GaNaO8S2 (C2/m)
functional: r2SCAN
volume: 12 Å3/atom

KBBr4 (I41/a)
functional: r2SCAN+rVV10
volume: 30 Å3/atom

BaTh2Se4S2 (Immm)
functional: r2SCAN+rVV10
volume: 27 Å3/atom

CsNa2Sb (Fm-3m)
functional: PBE
enthalpy of formation: -0.4 eV/atom

Cs2F5In (Cmmm)
functional: HSE06
calculated band gap: 7.0 eV

CuBe2AlB2 (P-4m2)
functional: r2SCAN
volumetric mass density: 3.69 g/cm³
E_hull (compound itself excluded from the hull): 236 meV per atom
atomisation energy per atom: 4.49 eV/atom
N(E_F): 0.25 per eV per atom

AsNbP (C2/m)
functional: r2SCAN
volumetric mass density: 6.38 g/cm³
E_hull (compound itself excluded from the hull): 63 meV per atom
atomisation energy per atom: 4.89 eV/atom
N(E_F): 0.04 per eV per atom

CoRh2Zn (Pmc21)
functional: r2SCAN
volume: 13 Å3/atom

LiMg2Sn2 (I4/mmm)
functional: r2SCAN
volume: 23 Å3/atom

I3KO8 (P-421m)
functional: r2SCAN
volumetric mass density: 4.17 g/cm³
E_hull (compound itself excluded from the hull): 86 meV per atom
atomisation energy per atom: 2.75 eV/atom

CeGa2Ru (Cmcm)
functional: PBE
enthalpy of formation: -0.6 eV/atom

CuI4Tl3 (I-43m)
functional: r2SCAN+rVV10
volumetric mass density: 7.06 g/cm³
E_hull (compound itself excluded from the hull): 48 meV per atom
atomisation energy per atom: 2.68 eV/atom

CaCd3Ge4P8 (P-4)
functional: r2SCAN
volumetric mass density: 4.10 g/cm³
E_hull (compound itself excluded from the hull): 68 meV per atom
atomisation energy per atom: 3.23 eV/atom

BCN (P3m1)
functional: r2SCAN
calculated band gap: 3.7 eV

Ag12Al2Cd3Mg3 (R32)
functional: r2SCAN
enthalpy of formation: -0.1 eV/atom

GaSn8Ge (P1)
functional: PBEsol, quasi-harmonic to first order
mean linear CTE (300–1000 K, PBEsol): 6.3 ppm/K
direction-averaged linear CTE at 300 K from PBEsol: 5.9 ppm/K
thermodynamic Gruneisen parameter γ_th from PBEsol at T = 300 K: 0.61
(∂P/∂T)_V at 300 K from PBEsol: 0.76 MPa/K

Br4CaI2Tl4 (P4/mnc)
functional: r2SCAN+rVV10
volumetric mass density: 6.32 g/cm³
E_hull (compound itself excluded from the hull): 47 meV per atom
atomisation energy per atom: 3.06 eV/atom

TlSCN (Pbcm)
functional: HSE06
calculated minimum direct band gap: 3.06 eV

B2BeSiTh2 (Imm2)
functional: r2SCAN
magnetic moment per atom: 0.0 μB per atom

B1 ClCs
functional: r2SCAN
high-frequency dielectric constant ε_∞ (r2SCAN): 2.37
expt.: ClCs (Pm-3m): electronic permittivity = 2.67

GeSb2Se4 (R-3m)
functional: r2SCAN
ion-clamped dielectric constant: 20.94
lowest Γ-point optical vibrational wavenumber: -31 cm^-1
maximum zone-center phonon frequency with LO-TO splitting: 208 cm^-1
average Born effective charge of Ge: 4.99 e
highest principal index of refraction: 5.09

Ba2Nb3O12V (P1)
functional: r2SCAN
ion-clamped dielectric constant: 4.81
lowest Γ-point optical vibrational wavenumber: 57 cm^-1
maximum zone-center phonon frequency with LO-TO splitting: 928 cm^-1
average frequency of the IR-active modes: 103 cm^-1

Rb4Sb2Zn (R-3m)
functional: r2SCAN+rVV10
magnetic moment per atom: 0.0 μB per atom

C1b CoMnSb
functional: r2SCAN+rVV10
volumetric mass density: 7.95 g/cm³
E_hull (compound itself excluded from the hull): 58 meV per atom
atomisation energy per atom: 3.90 eV/atom
N(E_F): 0.66 per eV per atom